Calculated properties

r2SCAN meta-GGA gives the point defect Ta$_{Hf}$ in MgHfZrPd (P4mm, #99) (1 out of 8) a cell parameter a of 3.259 Å, a unit-cell edge length c of 7.467 Å, an average of the 13 shortest interatomic distances from the doping site of 3.035 Å and a change in cell volume per atom of -0.431 %. r2SCAN meta-GGA gives Co$_2$Al$_3$ (P$\bar{3}$m1, #164) a cell parameter a of 3.987 Å, a unit-cell edge length c of 4.837 Å, a mass density of 4.959 g/cm3, an average nearest-neighbor distance of 2.403 Å and an average bond length from Co to its 11 closest atoms of 2.514 Å. r2SCAN meta-GGA predicts that the point defect In$_{Ir}$ in IrSn$_2$ (Fm$\bar{3}$m, #225) (1 out of 8) has a cell parameter a of 6.446 Å, an average of the 8 shortest interatomic distances from the doping site of 2.973 Å and a change in cell volume per atom of 4.017 %. r2SCAN+rVV10 predicts that the point defect Hf$_{Cu}$ in CuSiO$_3$ (P2$_1$/m, #11) (1 out of 6) (remark: not the ground state) has a cell parameter a of 2.862 Å, a b lattice parameter of 9.024 Å, a unit-cell edge length c of 4.576 Å, an average of the 4 shortest interatomic distances from the doping site of 2.002 Å and a change in cell volume per atom of 4.722 %. r2SCAN meta-GGA predicts that P substituting for S (3-fold site) in NaH2S2O4 (C2) (1 in 8) has a cell parameter a of 14.87 Å, a b lattice parameter of 6.256 Å, a unit-cell edge length c of 5.470 Å, an average of the 3 shortest interatomic distances from the doping site of 1.496 Å and a change in cell volume per atom of 2.187 %. r2SCAN meta-GGA gives CaPtZnAl$_2$ (I4mm, #107) a cell parameter a of 4.164 Å and a unit-cell edge length c of 11.00 Å. r2SCAN meta-GGA gives the point defect Pb$_{Ag}$ in Y$_4$Ag (I4/m, #87) (1 out of 5) a cell parameter a of 8.974 Å, a unit-cell edge length c of 3.714 Å, an average of the 8 shortest interatomic distances from the doping site of 3.228 Å and a change in cell volume per atom of 1.393 %. r2SCAN meta-GGA gives BaInSb (Pnma, #62) a cell parameter a of 8.454 Å, a b lattice parameter of 5.232 Å, a unit-cell edge length c of 10.07 Å, a mass density of 5.576 g/cm3, an average nearest-neighbor distance of 3.098 Å and a shortest interatomic distance of 2.919 Å. r2SCAN meta-GGA predicts that Ga5Al3P6As2 (Cm) has a cell parameter a of 12.92 Å, a b lattice parameter of 3.900 Å and a unit-cell edge length c of 13.51 Å. DFT (PBEsol) predicts that Fe$_2$GaSi (P4/mmm, #123) has a cell parameter a of 2.768 Å and a unit-cell edge length c of 5.666 Å. r2SCAN+D3(BJ) predicts that HfTe (P4/nmm, #129) has a cell parameter a of 3.701 Å, a unit-cell edge length c of 7.191 Å, a mass density of 10.32 g/cm3, an average nearest-neighbor distance of 2.928 Å and a mean interlayer distance of 7.191 Å. In the lab, NdTiGe (P4/nmm) shows a = 4.114, c = 7.857 Å (powder X-ray diffraction). DFT (PBEsol) gives NdTiGe (P4/nmm, #129) a cell parameter a of 4.058 Å, a unit-cell edge length c of 7.801 Å, a mass density of 6.846 g/cm3, an average nearest-neighbor distance of 2.793 Å and a shortest interatomic distance of 2.678 Å. r2SCAN meta-GGA gives CdGa4P4S (Cm) a cell parameter a of 6.731 Å, a b lattice parameter of 3.886 Å and a unit-cell edge length c of 16.30 Å. r2SCAN meta-GGA predicts that Co$_4$PdNi$_2$ (Cm, #8) has a cell parameter a of 4.389 Å, a b lattice parameter of 2.532 Å, a unit-cell edge length c of 14.47 Å, a mass density of 9.540 g/cm3, an average nearest-neighbor distance of 2.471 Å and an average bond length from Pd to its 12 closest atoms of 2.598 Å. r2SCAN meta-GGA gives Si7C2Ge5 (C2) a cell parameter a of 11.55 Å, a b lattice parameter of 5.215 Å, a unit-cell edge length c of 8.172 Å and an interaxial angle β in the conventional cell of 98.82 deg. r2SCAN meta-GGA gives Ir substituting for Co (site 3 of 3) in TaCo3 (I4/mmm) (1 in 24) a cell parameter a of 3.627 Å, a unit-cell edge length c of 14.44 Å, an average of the 12 shortest interatomic distances from the doping site of 2.599 Å and a change in cell volume per atom of 1.305 %. Measurements on Nb5Te4 (I4/m) find a = 10.231, c = 3.719 Å (Ti5Te4 type). DFT (PBEsol) gives Nb5Te4 (I4/m) a cell parameter a of 10.28 Å, a unit-cell edge length c of 3.630 Å, a mass density of 8.447 g/cm3, an average nearest-neighbor distance of 2.778 Å and an average bond length from Nb to its 7 closest atoms of 2.855 Å. r2SCAN meta-GGA gives the point defect Zn$_{Si}$ (5-fold site) in ZrNi$_2$Si$_3$ (C2/m, #12) (1 out of 24) a cell parameter a of 5.354 Å, a b lattice parameter of 5.354 Å, a unit-cell edge length c of 12.03 Å, an average of the 5 shortest interatomic distances from the doping site of 2.362 Å and a change in cell volume per atom of 0.459 %. r2SCAN meta-GGA predicts that ordered CdS$_{0.2}$Te$_{0.8}$ (Cm, #8) has a cell parameter a of 7.864 Å, a b lattice parameter of 4.549 Å, a unit-cell edge length c of 18.73 Å, a mass density of 5.529 g/cm3, an average nearest-neighbor distance of 2.748 Å and an average bond length from Te to its 4 closest atoms of 2.818 Å. DFT (PBEsol) gives Fe3Co2Ni2 (R3m) a cell parameter a of 2.463 Å and a unit-cell edge length c of 42.83 Å. r2SCAN meta-GGA gives the point defect Au$_{Pd}$ in V$_7$Pd (I4/mmm, #139) (1 out of 4) a cell parameter a of 4.228 Å, a unit-cell edge length c of 12.02 Å, an average of the 8 shortest interatomic distances from the doping site of 2.656 Å and a change in cell volume per atom of 0.558 %. HSE06 hybrid DFT gives the point defect Nb$_{Sn}$ in orthorhombic SnS (Pnma, #62) (1 out of 16) a cell parameter a of 11.54 Å, a b lattice parameter of 3.972 Å, a unit-cell edge length c of 4.367 Å, an average of the 3 shortest interatomic distances from the doping site of 2.556 Å and a change in cell volume per atom of -1.321 %. r2SCAN meta-GGA predicts that the point defect Ir$_{Ru}$ in RuCo$_2$NiAl$_4$ (C2, #5) (1 out of 4) has a cell parameter a of 5.758 Å, a b lattice parameter of 11.35 Å and a unit-cell edge length c of 2.940 Å. r2SCAN meta-GGA gives La8AsTe4S3 (R-3m) a cell parameter a of 8.719 Å and a unit-cell edge length c of 22.09 Å. r2SCAN meta-GGA predicts that W substituting for Ta in TiTa2Ru6Al3 (P-3m1) (12.5% W) has a cell parameter a of 4.324 Å, a unit-cell edge length c of 10.58 Å, an average of the 8 shortest interatomic distances from the doping site of 2.620 Å and a change in cell volume per atom of -0.231 %. r2SCAN meta-GGA gives the point defect Cu$_{Ga}$ in CoGaSn (F$\bar{4}$3m, #216) (1 out of 8) a cell parameter a of 5.865 Å, an average of the 4 shortest interatomic distances from the doping site of 2.563 Å and a change in cell volume per atom of -0.630 %. DFT (PBEsol) gives Co$_2$Hf$_3$Ge$_4$ (C2/m, #12) a cell parameter a of 9.968 Å, a b lattice parameter of 3.969 Å, a unit-cell edge length c of 7.577 Å, a mass density of 11.10 g/cm3, an average nearest-neighbor distance of 2.432 Å and an interaxial angle β in the conventional cell of 109.6 deg. r2SCAN meta-GGA gives MgZrO3 (R-3) a cell parameter a of 5.335 Å and a unit-cell edge length c of 14.12 Å. r2SCAN meta-GGA predicts that La$_7$In (Fm$\bar{3}$m, #225) has a cell parameter a of 10.31 Å. r2SCAN meta-GGA gives the point defect Pb$_{Sn}$ (next to 8 In and 4 Sn) in In$_4$Sn$_5$ (I4/mmm, #139) (1 out of 15) a cell parameter a of 10.07 Å, a unit-cell edge length c of 4.822 Å, an average of the 12 shortest interatomic distances from the doping site of 3.397 Å and a change in cell volume per atom of 0.637 %. r2SCAN meta-GGA predicts that the point defect Ru$_{Mg}$ in chalcopyrite MgSiP$_2$ (1 out of 10) has a cell parameter a of 5.672 Å, a unit-cell edge length c of 10.20 Å, an average of the 4 shortest interatomic distances from the doping site of 2.344 Å and a change in cell volume per atom of -1.273 %. r2SCAN meta-GGA predicts that the point defect H$_{O}$ (site 3 of 3) in In$_2$Si$_2$O$_7$ (C2/m, #12) (1 out of 28) has a cell parameter a of 6.732 Å, a b lattice parameter of 8.651 Å, a unit-cell edge length c of 4.706 Å, a ⟨d$_{NN}$⟩ at the dopant site of 1.497 Å and a change in cell volume per atom of 1.291 %.